Calculated properties

r2SCAN predicts that TaNb6Al(103) surface in I4/mmm, #139 has a surface energy of 2.45 J/m2. r2SCAN gives silicon phosphide (SiP) in C2/m, #12 a density of 2.39 g/cm³, an energy above competing phases of 54 meV/atom and a cohesive energy of 4.16 eV/atom. Experimentally, SiP (Cmc21) has a density of 2.4 g/cm³ (powder). Boltzmann equation in PET-MAD, on a structure that the potential relaxed and DFT didn't predicts that CaCo2O4 in P21/m, #11 (temperature: 300) has a share of the lattice thermal conductivity that is tunnelling between modes at 300 K by the Boltzmann equation in a learned potential of 1.00 %, a share of the heat-carrying phonons' scattering that is by four-phonon collisions at 300 K by the Boltzmann equation in a learned potential of 5.0 %, a free path beyond which half of the heat is carried at 300 K by the Boltzmann equation in a learned potential of 44.5 nm, a lattice thermal conductivity along a at 300 K by the Boltzmann equation in a learned potential of 35.50 W/(m K), a lattice thermal conductivity along b at 300 K by the Boltzmann equation in a learned potential of 32.18 W/(m K) and a lattice thermal conductivity along c at 300 K by the Boltzmann equation in a learned potential of 15.03 W/(m K). Boltzmann equation in r2SCAN predicts that CrRh3O6 in R3, #146 (temperature: 300) (remark: without scattering by spins) has a mean lattice thermal conductivity in r2SCAN at 300 K of 55.7 W/(m K), a lattice thermal conductivity in its worst direction at 300 K by the Boltzmann equation in r2SCAN of 54.49 W/(m K) and a ratio of the best direction's lattice thermal conductivity to the worst's at 300 K by the Boltzmann equation in r2SCAN of 1.07. AMSET, without screening, in r2SCAN with spin-orbit coupling gives 2H-tungsten telluride (temperature: 900, carriers: electrons, doping: 19) a mobility of electrons at 900 K by AMSET of 101 cm²/(V s), a Seebeck coefficient with 10¹⁹ electrons per cm³ at 900 K by AMSET of -538 μV/K and a peak power factor with electrons at 900 K by AMSET of 108.4 μW/(cm K²). r2SCAN predicts that Nb6RhAl in Pm-3 has a density of 8.31 g/cm³, an energy above competing phases of 11 meV/atom and a states at Fermi level of 0.95 per eV per atom. r2SCAN gives ZnSc4N3 in P63/mmc, #194 a net moment of 0.04 μB/atom. HSE06 predicts that TlYTe2 in R-3m has a theoretical least direct gap of 2.00 eV and a theoretical band gap with spin-orbit coupling of 1.02 eV. r2SCAN+rVV10 predicts that zircon-type ScVO4 in I41/amd has a volume of 11.6 Å³/atom. In experiments on it, the volume is 11.72 Å³/atom (diffraction). r2SCAN predicts that Ga5N4 in Pm has an energy of formation of -0.49 eV/atom. r2SCAN predicts that tantalum(IV) sulfide (TaS2) in P63/mmc, #194 has a spin polarisation of the current, negative for the minority spin of 16 %, a lowest plasma frequency of any direction of 0.95 eV, a highest plasma frequency of any direction of 2.50 eV, a resistivity times mean free path of 31.2 10⁻¹⁶ Ω m², a resistivity times mean free path, along the best axis of 22.8 10⁻¹⁶ Ω m² and a resistivity times mean free path, along the worst axis of 117.5 10⁻¹⁶ Ω m². r2SCAN predicts that Dy2IrAg(110) surface in Fm-3m, #225 has a work function of 3.44 eV.